First-principles data

compound & symmetry & method & volume [Å³ per atom] & experiment \\
\hline
K2S3 & Cmc21, orthorhombic & r2SCAN meta-GGA & 27.3 & volume = 27.08 Å³/atom (diffraction) \\
Bi2GeSe4 & R3m, rhombohedral & r²SCAN+rVV10 & 27.3 & - \\
LiSc(TeO3)2 & R3 & r2SCAN meta-GGA & 15.9 & - \\
Zn2NI & Pnma, orthorhombic & r2SCAN meta-GGA & 19.8 & - \\
In6Cu & P4/mmm, tetragonal & r2SCAN meta-GGA & 24.1 & - \\
Ga2La2Br & P63/mmc, hexagonal & r²SCAN+rVV10 & 26.3 & - \\
SnB4O7 & Pmn21, orthorhombic & r²SCAN+rVV10 & 8.4 & - \\
MgSr2Si2 & P4/mbm, tetragonal & r2SCAN meta-GGA & 27.1 & - \\
Zn12Y & I4/mmm, tetragonal & r2SCAN meta-GGA & 15.1 & volume = 15.73 Å³/atom (diffraction) \\
PbCl2 & Fm-3m, cubic & r2SCAN meta-GGA & 28.6 & PbCl2 (Pnma): volume = 25.91 Å³/atom (diffraction) \\
ZnBa2Cl6 & Fm-3m, cubic & r²SCAN+rVV10 & 24.6 & - \\
BaSi2 & R3m, rhombohedral & r2SCAN meta-GGA & 26.2 & BaSi2 (P-3m1): volume = 25.20 Å³/atom (diffraction) \\
Si8B2As4O25 & R3 & r²SCAN+rVV10 & 14.4 & - \\
CeGeO4 & I41/amd & r2SCAN meta-GGA & 13.6 & - \\
AlMg2LiNa4F12 & P21, monoclinic & r2SCAN meta-GGA & 10.8 & - \\
AlSbO3 & R-3, rhombohedral & r²SCAN+D4 & 14.0 & - \\
Ta5N6 & P63/mcm, hexagonal & r2SCAN meta-GGA & 11.0 & volume = 10.92 Å³/atom (diffraction) \\
Ba2H3Cl & P-3m1, trigonal & rev-vdW-DF2 & 20.1 & - \\
ZnGeO3 & R3m, rhombohedral & r2SCAN meta-GGA & 10.4 & - \\
TlAgSe & P4/nmm & r²SCAN+rVV10 & 25.0 & TlAgSe (Pnma): volume = 25.11 Å³/atom (diffraction) \\
SnPbNi4Sc2 & P4/mmm, tetragonal & r2SCAN meta-GGA & 15.3 & - \\
NbO2F & P21, monoclinic & r²SCAN+rVV10 & 14.4 & - \\
norbergite (Mg3SiO4F2) & - & r2SCAN meta-GGA & 10.5 & volume = 10.38 Å³/atom (296 K, diffraction) \\
Sn3Sr & R3m, rhombohedral & r2SCAN meta-GGA & 29.4 & - \\